formula	space group	system	method	result	measured
WMo	Cmmm	+2.4% biaxial strain in the (100) plane	EAM (force field)	softest optical mode frequency at q = 0 (negative if unstable) 141.9 cm-1	-
alpha-Nb₂C	Pnma	-	vdW-DF-cx	DOS near EF (about ±0.4 eV) 0.457 states/eV per atom	-
h-BN	-	-3% [11-20] uniaxial strain	GFN1-xTB (tight binding)	mean atomic volume 9.0 Å3/atom	unstrained BN (P63/mmc): volume = 9.04 Å³/atom (diffraction)
Ni₅Co₂	Immm	-	GGA-PBEsol	mean atomic volume 10.4 Å3/atom	-